Task: estimate the RPA@r2SCAN result for Pb2SnSTe2 (C2/m) (atomic ordering with Immm symmetry).
Answer: energy relative to the Imm2 order 12.64 meV/atom

Task: estimate the r²SCAN result for Sc5Sb4S (Immm).
Answer: volume 24.0 Å³/atom

Q: What does MACE-MPA-0 (machine-learned potential) give for Li2TaO3 (lithium tantalum oxide) (Immm) (remark: without LO-TO splitting)?
A: The highest zone-center phonon is 564 cm-1.

Q: What does r²SCAN give for Nb2Co3NiSi6 (R3m) (on the lattice of V2Co3NiSi6)?
A: The mean distance to the nearest neighbour is 2.259 Å and the mean distance from the Nb site to its 10 nearest neighbours is 2.677 Å.

Q: What does MACE-MPA-0 (machine-learned potential) give for Mg4Nb2O9 (magnesium niobium oxide) (P3)?
A: The lowest optical phonon at the zone centre (negative if imaginary) is 60.09 cm⁻¹.

Task: estimate the r²SCAN result for Fe3Co3Pd2 intermetallic (P4mm) (6 GPa).
Answer: density of states within about 0.2 eV of the Fermi level 0.449 states/eV per atom, spin polarisation near the Fermi level -44.92 % and largest spin moment on one atom 3.110 μB

Task: estimate the EAM (force field) result for Co5Ag3 intermetallic (Pmm2).
Answer: lowest optical phonon at the zone centre (negative if imaginary) 60.15 cm⁻¹

Q: What does r2SCAN+D3(BJ) give for Zr2SnS6 (P-3m1) (-3.6% biaxial strain in the (0001) plane)?
A: The hole mass (harmonic mean over directions) is 0.392 m_e, the energy relative to the unstrained cell is 33.91 meV/atom and the mean in-plane stress, positive in tension is -6.955 GPa.

Task: estimate the PBEsol result for B3AlN3Sb (Pm).
Answer: formation energy -0.35 eV/atom

Experiment gives MgMoO4 (C2/m) a refractive index of 1.82 (powder, at 589 nm, least principal value, grain immersion in white light).
Q: What does rMGGAC give for wolframite-type magnesium molybdate?
A: The onset of strong absorption (10 per μm) is 3.390 eV, the reflectance at 589 nm is 17.93 %, the refractive index at 589 nm is 2.469, the extinction coefficient at 589 nm is 0.000, the refractive index at 193 nm is 1.558 and the extinction coefficient at 193 nm is 0.847.

Task: estimate the HSE06 result for AgNbWO6 (silver niobium tungsten oxide) (P-42_1m).
Answer: onset of strong absorption (10 per μm) 4.341 eV, reflectance at 589 nm 14.81 %, refractive index at 589 nm 2.251, extinction coefficient at 589 nm 0.000, refractive index at 193 nm 2.142 and extinction coefficient at 193 nm 1.243

Task: estimate the WC result for TiAsSe4 (P2/m).
Answer: density of states within about 0.2 eV of the Fermi level 0.455 states/eV per atom

Q: What does rev-vdW-DF2 give for P2O5 (P63/mmc) (remark: doubtful)?
A: The hole mass (harmonic mean over directions) is 1.991 m_e.

When Cr2N (P-31m) is measured, the formation enthalpy is -114 kJ/mol (298 K).
Task: estimate the HSE06 result for dichromium nitride (P4_2/mnm) (remark: doubtful: it includes the strain energy of another functional's geometry).
Answer: formation energy 0.49 eV/atom

Q: What does vdW-DF give for AgSr2O2I (R-3m)?
A: The bulk modulus is 44 GPa.

Q: What does PBEsol give for SrH4O2Br2 (C2/m)?
A: The lattice constant b is 9.308 Å, the lattice constant c is 4.520 Å, the density is 2.520 g/cm³, the mean distance to the nearest neighbour is 1.440 Å and the β of the conventional cell is 113.5 °.